Simulation summary

chalcopyrite InLiS2 was studied in PET-OMat-S (machine-learned potential), where its elastic stiffness c44 equals 25.92 GPa, its isotropic Poisson ratio (VRH) equals 0.296, its longitudinal sound velocity vl (polycrystalline) equals 4.263 km/s, its transverse elastic wave velocity in the polycrystal equals 2.294 km/s and its Debye temperature from elastic constants equals 266.8 K.

BaLaNO [R3m] was studied in MACE-MPA-0 (machine-learned potential) (remark: without LO-TO splitting), where its ω_max(Γ) equals 413 cm^-1.

orthorhombic Al3CuNi [Imm2] was studied in PET-OMat-S (machine-learned potential) (remark: doubtful: it relaxed to a cell whose proportions differ from the given one's by over 8%), where its ΔEf equals -0.29 eV per atom.

monoclinic C2H8N4O3 [P21/c] (at 1.5 GPa) was studied in r2SCAN+D4, where its computed minimum direct band gap equals 5.865 eV.

Within r²SCAN, tetragonal MgGeAs2 [I-42d] is found to have a ΔEf of -0.37 eV per atom.

Within LDA, NiIn5 [I4/mcm] (remark: doubtful: it includes the strain energy of another functional's geometry) is found to have a ΔEf of -0.04 eV per atom.

Within MS-B86bl, tetragonal Co5Pt2Fe7 [P4/mmm] is found to have a magnetization M of 2.12 μ_B/atom.

Within HSE, tetragonal Ta2Ge [I4/mmm] (on the lattice of Ta2Sn) is found to have a density of electronic states g(E) within roughly 0.2 eV on either side of the Fermi level of 0.315 states/eV per atom, a mean Fermi velocity ⟨vF⟩ of 7.068 10⁵ m/s, a G_VRH of 72.35 GPa, a Young's modulus E in the Hill approximation of 181.7 GPa, an elastic stiffness c11 of 216.3 GPa and an elastic stiffness c12 of 80.97 GPa.

tetragonal ZnNa2SiTe4 [I-4] (at 2 GPa) was studied in rev-vdW-DF2+U, where its direction-averaged hole mass mh (harmonic mean) equals 0.378 mₑ.

Ga2Al2AsSb3 [Pmm2] (Pm order) was studied in mTASK, where its computed bandgap equals 0.99 eV.

Within WC, MnNiSi4 [P4/mmm] is found to have a density of electronic states g(E) within roughly 0.2 eV on either side of the Fermi level of 0.495 states/eV per atom.

Within MACE-MPA-0+D3(BJ) (machine-learned potential), Bi4As2Se3 [P-3m1] is found to have a ΔEf of -0.23 eV per atom.

In the lab, AlTi (P4/mmm) shows a band gap of 0 eV (metallic, no gap). B2 AlTi [Pm-3m] was studied in HSE, where its computed bandgap equals 0.00 eV.

Within rMS-RPBEl, Mn2V2Cr3Ru [Pmmm] (remark: doubtful) is found to have a cell volume per atom of 13.0 Å^3/atom.

Within r²SCAN, sinoite (Si2N2O) (+1.2% shear strain between [100] and [010]) is found to have a direction-averaged hole mass mh (harmonic mean) of 2.393 mₑ, a ΔE vs. the undeformed cell of 0.432 meV atom⁻¹ and a shear stress of 0.955 GPa.

Within r²SCAN, monoclinic Pd2La3Ge4 [C2/m] is found to have an a of 11.46 angstrom, a b lattice parameter of 4.334 angstrom, a length of lattice vector c of 8.606 angstrom, a ρ of 7.293 g/cc, an average nearest-neighbor distance ⟨dNN⟩ of 2.728 angstrom and a β (conventional cell) of 101.5 degrees.